| Compound | Symmetry | System | Functional | Result | expt. |
|---|---|---|---|---|---|
| Au3Zr | Pmmn, no. 59 | - | r2SCAN | B0 159 GPa | - |
| Ti2Ir | I4/mmm | (103) surface | r2SCAN | surface energy per unit area 2.34 J m⁻² | - |
| BiMo2O11Ta | R3, no. 146 | - | r2SCAN+rVV10 | net magnetization 0.00 μB per atom | - |
| NaSrLaWReO8(AsO4) | I-4 | - | HSE06 | calculated direct band gap 4.26 eV; theoretical density 5.84 g/cm^3 | - |
| Li2ZnSnS4 | Pc | - | HSE06 | calculated band gap 3.37 eV | band gap = 2.87 eV (powder, diffuse reflectance) |
| bismuth dioxide (BiO2) | F-43m, no. 216 | - | r2SCAN | B0 104 GPa | - |
| CCoLu | P42/mmc, no. 131 | - | r2SCAN | net magnetization 0.00 μB per atom | - |
| B2GaMn2 | Cmmm, no. 65 | - | r2SCAN | formation enthalpy -0.28 eV atom⁻¹ | - |
| C2GaHf3 | P63/mmc, no. 194 | - | r2SCAN | elongation of the equilibrium morphology 1.14; ECS flatness 1; fraction of the Wulff shape covered by the predominant {hkl} family 46 %; mean surface energy of the equilibrium morphology 2.26 J m⁻²; energy of formation of a 5 nm nanocrystal -0.679 eV atom⁻¹; sphericity (Wulff construction) 0.92 | - |
| Be3CdSe4 | Pna21, no. 33 | - | r2SCAN+rVV10 | theoretical density 4.88 g/cm^3; formation energy ΔEcp relative to the most competing phases 29 meV per atom; crystal binding energy relative to isolated atoms 3.83 eV atom⁻¹ | - |
| BaPb2F6 | P-3m1 | - | r2SCAN+U | B0 71 GPa | - |
| Au3Cd3In4 | Im-3m, no. 229 | non-spin-polarized | r2SCAN | shear modulus G 27.5 GPa; Young modulus 73.2 GPa | - |